Calculated properties

Task: estimate the HSE result for Ba2ZnGa [Imm2].
Answer: formation enthalpy -0.2 eV/atom

Q: What does SOGGA11 give for Sr2Pt6Sn [C2/m]?
A: The formation enthalpy is -0.6 eV/atom.

Task: estimate the r²SCAN result for Rb2AgAsF6 [Fm-3m].
Answer: formation enthalpy -2.3 eV/atom

Task: estimate the r²SCAN result for A15 V3Pb [Pm-3n].
Answer: formation enthalpy 0.2 eV/atom

Task: estimate the MACE-MPA-0 (machine-learned potential) result for CuAlSTe [P1].
Answer: formation enthalpy -0.5 eV/atom

Q: What does rSCAN give for LiZn2AlSe4 [I-4]?
A: The formation enthalpy is -1.0 eV/atom.

Q: What does rev-vdW-DF2 give for Zr3VS2Se6 [P3m1]?
A: The formation enthalpy is -1.2 eV/atom.

Q: What does r²SCAN give for Li3Mg [I4/mmm]?
A: The formation enthalpy is 0.0 eV/atom.

Q: What does HSE give for In2SnN [P63/mmc] (remark: doubtful: it includes the strain energy of another functional's geometry)?
A: The formation enthalpy is 0.4 eV/atom.

Task: estimate the HSE result for In5N2PAs2 [R3m] (remark: doubtful: it includes the strain energy of another functional's geometry).
Answer: formation enthalpy 0.0 eV/atom

Q: What does r2SCAN+D3(BJ) give for ZrSeTe [P1]?
A: The formation enthalpy is -1.3 eV/atom.

Q: What does r²SCAN give for Cu5Ge [C2/m]?
A: The formation enthalpy is 0.0 eV/atom.

Task: estimate the SevenNet-l3i5 (machine-learned potential) result for CoAu6In2 [C2/m] (remark: doubtful: it relaxed to a cell whose proportions differ from the given one's by over 8%).
Answer: formation enthalpy 0.0 eV/atom

Q: What does r²SCAN give for CaTiP2O8 [C2/m]?
A: The formation enthalpy is -3.0 eV/atom.

Task: estimate the rev-vdW-DF2 result for TaW2S4Se2 [Cm].
Answer: formation enthalpy -0.9 eV/atom

Measurements on SnS (Pnma) find a formation enthalpy of -100.42 kJ/mol (298 K).
Task: estimate the LDA result for tin(II) sulfide (SnS) [P21/m].
Answer: formation enthalpy -0.6 eV/atom

Task: estimate the HSE result for RuZrWN2 [R3m] (remark: doubtful: it includes the strain energy of another functional's geometry).
Answer: formation enthalpy -0.5 eV/atom

Task: estimate the LAK result for RhCo6Pt [P-6m2] (remark: doubtful: it includes the strain energy of another functional's geometry).
Answer: formation enthalpy -0.1 eV/atom

Q: What does r2SCAN+D3(BJ) give for AuInF5 [P4/n]?
A: The formation enthalpy is -1.8 eV/atom.

Task: estimate the r²SCAN result for Li2CuSbS4 [Pc].
Answer: formation enthalpy -0.8 eV/atom

Task: estimate the GGA-PBEsol result for TiCo4Cu [F-43m].
Answer: formation enthalpy -0.1 eV/atom

Task: estimate the LDA result for Ni7AuIn4 [P-6m2] (remark: doubtful: it includes the strain energy of another functional's geometry).
Answer: formation enthalpy 0.0 eV/atom

Experiment gives ZnS (F-43m) a formation enthalpy of -206 kJ/mol (298 K, thermochemical tables).
Q: What does GGA-PBEsol give for zinc blende ZnS?
A: The formation enthalpy is -0.8 eV/atom.

Q: What does HSE give for Ba5Pt2Sn [I4/mcm]?
A: The formation enthalpy is -0.7 eV/atom.

Q: What does GGA-PBEsol give for PuFe3B2 [P6/mmm] (remark: doubtful)?
A: The formation enthalpy is -0.5 eV/atom.

Q: What does LDA give for C4GeSi7 [P3m1] (remark: doubtful: it includes the strain energy of another functional's geometry)?
A: The formation enthalpy is 0.7 eV/atom.

Q: What does r2SCAN+D3(BJ) give for InGa5Te3Se3 [Cm]?
A: The formation enthalpy is -0.5 eV/atom.

Q: What does HSE give for Re4Fe2PtPd3 [P4mm] (remark: doubtful: it includes the strain energy of another functional's geometry)?
A: The formation enthalpy is 0.3 eV/atom.

Task: estimate the r²SCAN result for HfZrCuAgSn4 [Pmm2].
Answer: formation enthalpy -0.2 eV/atom

Task: estimate the BEEF-vdW result for V6NiBi2 [P-62m].
Answer: formation enthalpy 0.3 eV/atom

Q: What does GGA-PBEsol give for Mg3V2Se8 [R-3m]?
A: The formation enthalpy is -0.6 eV/atom.

Q: What does rSCAN give for SbSeBr [P3m1] (P3m1 order with 38% unlike pairs) (remark: doubtful: it includes the strain energy of another functional's geometry)?
A: The formation enthalpy is -0.5 eV/atom.